Calculated properties

vdW-DF3-opt2 predicts that TaNa<sub>2</sub>RbSe<sub>4</sub> (space group I-42m) (at 4 GPa) has a calculated smallest direct gap of 1.954 eV.
r²SCAN gives InAl2N3 (space group I-4m2) (at 5 GPa) (remark: without LO-TO splitting) a highest Γ-point phonon frequency of 760 cm⁻¹.
r²SCAN predicts that V<sub>2</sub>MgS<sub>4</sub>O<sub>2</sub> (space group Cm) (remark: doubtful: the cell and its end members may not have kept one structure) has a mixing energy relative to MgV<sub>2</sub>O<sub>6</sub> and MgV<sub>2</sub>S<sub>6</sub> in the C2/m structure of 54.79 meV/atom.
AM05 predicts that BaRbP (space group P6<sub>3</sub>/mmc) (remark: without LO-TO splitting) has a highest Γ-point phonon frequency of 174 cm⁻¹.
r²SCAN predicts that GaS (space group Pnnm) has a wavenumber of the lowest-lying optical phonon at the Brillouin zone centre (negative if imaginary) of 67.62 cm⁻¹, a direction-averaged lattice contribution to the thermal conductivity at 300 K of 10.84 W/(m·K) and a lattice thermal conductivity (κ<sub>xx</sub> + κ<sub>yy</sub> + κ<sub>zz</sub>)/3 at 300 K with one isotope per element of 10.95 W/(m·K). Experimentally, GaS (P63/mmc) has a thermal conductivity of 10 W/(m K) (single crystal, in the basal plane, 295 K, steady-state heat flow).
r²SCAN predicts that Ta5Pt (space group C2/m) (-0.75% biaxial strain in the (100) plane) has a distance from tantalum to the furthest atom in its first coordination sphere of 3.347 angstrom and a (100) out-of-plane strain of 0.862 %.
AM05 predicts that In2Ga2AlAs5 (space group R3m) (on the lattice of In2Ga2AlP5) has a calculated smallest direct gap of 0.419 eV.
r²SCAN predicts that GaZr<sub>3</sub> (space group Pm-3n) has a volume of 21 Å³ per atom.